Calculated properties

CuZnBi (F-43m) / optB88-vdW / volume: 21.0 Å³/atom
monoclinic AlIn₃Sc₂N₆ (C2/m) / PET-OMAD-S (machine-learned potential) / lowest optical phonon at the zone centre (negative if imaginary): 110.6 cm⁻¹ / mean lattice thermal conductivity at 300 K: 5.997 W/(m K) / mean lattice thermal conductivity at 300 K with a single isotope of each element: 6.000 W/(m K)
tetragonal SnCaN₂ (I4̄2d) / PBEsol+D3(BJ) / hole mass (harmonic mean over directions): 0.715 m_e
cubic potassium metatantalate / BLYP / volume: 13.4 Å³/atom; vs observed: volume 12.69 Å³/atom (298 K, diffraction)